Task: estimate the r2SCAN result for NiPdCaSrAs4 (P1, #1) (under uniaxial strain of +1% in the [100] direction, other dimensions fixed).
Answer: density of states within about 0.4 eV of the Fermi energy 0.371 states/eV per atom, E(ε) − E(0) 0.558 meV per atom and σ (uniaxial, tension positive) 0.996 GPa

Q: What does r2SCAN give for Zn2Ag2Sr3Sb4 (P-3m1, #164) ([1-100]–[0001] shear strain: +4.5%)?
A: The density of states within about 0.4 eV of the Fermi energy is 0.070 states/eV per atom, the E(ε) − E(0) is 3.300 meV per atom and the shear stress is 0.785 GPa.

Task: estimate the AM05 result for BiAgSb2Te4 (Fmmm, #69).
Answer: density of states within about 0.4 eV of the Fermi energy 0.455 states/eV per atom

Task: estimate the HSE06 result for IrZnBr6 (P-3, #147).
Answer: density of states within about 0.4 eV of the Fermi energy 0.321 states/eV per atom

Q: What does r2SCAN+rVV10 give for Pt3CrS8 (C2/m, #12)?
A: The density of states within about 0.4 eV of the Fermi energy is 0.233 states/eV per atom, the spin polarization near EF is 16.89 % and the largest local magnetic moment (spin contribution) is 2.886 μB.

Task: estimate the optB88-vdW result for Al2TaTi3N2 (P3m1, #156).
Answer: density of states within about 0.4 eV of the Fermi energy 0.432 states/eV per atom

Q: What does PBEsol give for W2Ca3O7 (I4/mmm, #139)?
A: The density of states within about 0.4 eV of the Fermi energy is 0.345 states/eV per atom.

Task: estimate the r2SCAN result for NbW2Mo8 (C2/m) (-1.2% biaxial strain in the (001) plane).
Answer: density of states within about 0.4 eV of the Fermi energy 0.517 states/eV per atom, E(ε) − E(0) 6.513 meV per atom and average of the two in-plane principal stresses (tension taken as positive) -5.232 GPa

Task: estimate the r2SCAN+D3(BJ) result for Te3P4 (R-3m, #166) (remark: doubtful).
Answer: density of states within about 0.4 eV of the Fermi energy 0.221 states/eV per atom

Task: estimate the r2SCAN result for SnTiAgS4 (Imma, #74) (-1% uniaxial strain parallel to [001]).
Answer: density of states within about 0.4 eV of the Fermi energy 0.308 states/eV per atom, E(ε) − E(0) 0.360 meV per atom and σ (uniaxial, tension positive) -0.524 GPa

Task: estimate the WC result for Cu3LaO4 (Pm-3n, #223) (under 12 GPa).
Answer: density of states within about 0.4 eV of the Fermi energy 0.384 states/eV per atom

Task: estimate the SCAN result for Ru3Pd3Al5Sn (Cmm2).
Answer: density of states within about 0.4 eV of the Fermi energy 0.217 states/eV per atom

Q: What does r2SCAN-L give for CoScC (P4_2/mmc, #131) (ferromagnetic (110) planes stacked antiferromagnetically)?
A: The density of states within about 0.4 eV of the Fermi energy is 0.530 states/eV per atom.

Task: estimate the WC result for LiTi2PbO6 (C2/c).
Answer: density of states within about 0.4 eV of the Fermi energy 0.189 states/eV per atom

Task: estimate the PBEsol result for AlBNP (P3m1).
Answer: density of states within about 0.4 eV of the Fermi energy 0.134 states/eV per atom

Task: estimate the r2SCAN result for AlIrO4 (I4_1md, #109) (-2% uniaxial strain parallel to [110]).
Answer: density of states within about 0.4 eV of the Fermi energy 0.301 states/eV per atom, E(ε) − E(0) 2.122 meV per atom and σ (uniaxial, tension positive) -3.278 GPa

Task: estimate the rev-vdW-DF2 result for Te3As4 (R-3m, #166) (-1.5% uniaxial strain parallel to [0001]) (remark: doubtful: the k-mesh, or the interpolation on it, may be too coarse).
Answer: density of states within about 0.4 eV of the Fermi energy 0.206 states/eV per atom

Q: What does PBEsol give for Ca8Mg6AlCd (Cmmm)?
A: The density of states within about 0.4 eV of the Fermi energy is 0.743 states/eV per atom.

Task: estimate the SOGGA result for FeCuSr2O3Se (P4/nmm, #129).
Answer: density of states within about 0.4 eV of the Fermi energy 0.371 states/eV per atom, spin polarization near EF -65.56 % and largest local magnetic moment (spin contribution) 3.480 μB
Measurements on FeCuSr2O3Se (P4/nmm) find an ordered moment of 4.07 μB (for Fe, 1.5 K, neutron powder diffraction).

Task: estimate the LDA result for MoSeTe (Pm, #6) (under biaxial strain of -1.5% in the (001) plane).
Answer: density of states within about 0.4 eV of the Fermi energy 0.324 states/eV per atom

Q: What does LDA give for RuCu3Al8 (C222) (+3.6% biaxial strain in the (010) plane)?
A: The density of states within about 0.4 eV of the Fermi energy is 0.403 states/eV per atom.

Q: What does HSE06 give for Sn3Si3C4Ge2 (P3m1, #156)?
A: The density of states within about 0.4 eV of the Fermi energy is 0.110 states/eV per atom.

Task: estimate the PBEsol result for ScMn2Ga5 (I4/mmm) (spins alternating (110) planes).
Answer: density of states within about 0.4 eV of the Fermi energy 0.601 states/eV per atom, largest local magnetic moment (spin contribution) 2.303 μB and energy relative to the FM-initialized state 160.8 meV per Mn atom

Task: estimate the rSCAN result for Cd2PtPd2Se8 (C2/m, #12).
Answer: density of states within about 0.4 eV of the Fermi energy 0.273 states/eV per atom